Simulation summary

Q: What does r²SCAN give for Li15PdTe8 [F-43m]?
A: The bulk modulus is 28 GPa.

Task: estimate the r2SCAN+U result for V3Si2O5(OH)4 [P31m].
Answer: bulk modulus 64 GPa

Q: What does r²SCAN give for BeB2C2 [P-3m1]?
A: The bulk modulus is 121 GPa.

Task: estimate the r²SCAN result for Ca2Si [P-62m].
Answer: bulk modulus 42 GPa

Q: What does r²SCAN give for Ca9C2Sb2Te [P-3m1]?
A: The bulk modulus is 41 GPa.

Task: estimate the r²SCAN result for MgBe2N2 [P-3m1].
Answer: bulk modulus 198 GPa

Task: estimate the r²SCAN result for Mn5Si3-type Cr5Si3.
Answer: bulk modulus 160 GPa

Q: What does r²SCAN give for Hf2Nb2Fe7Rh [R3m]?
A: The bulk modulus is 168 GPa.

Q: What does r²SCAN give for Cs2BaI4 [R-3]?
A: The bulk modulus is 9 GPa.

Task: estimate the r²SCAN result for Nb5Al2C3 [R-3m].
Answer: bulk modulus 201 GPa

Q: What does r2SCAN+U give for γ-LiFeO2?
A: The bulk modulus is 140 GPa.
In experiments on LiFeO2 (disordered rock salt, Fm-3m), the bulk modulus is 152.8 GPa (300 K, synchrotron powder XRD).

Q: What does r2SCAN+U give for Fe3GaO4F4 [P21/m]?
A: The bulk modulus is 150 GPa.

Task: estimate the r²SCAN result for Y6Fe3Ni [R-3m].
Answer: bulk modulus 44 GPa

Q: What does r²SCAN give for Y12Fe2Ru3Pb [Immm]?
A: The bulk modulus is 59 GPa.

Task: estimate the r²SCAN result for YBO3 [Pnma].
Answer: bulk modulus 132 GPa
Experiment gives YBO3 (monoclinic pseudo-vaterite, C2/c) a bulk modulus of 164 GPa (high-pressure powder XRD).

Q: What does r²SCAN give for HfFeSi2 [Immm]?
A: The bulk modulus is 151 GPa.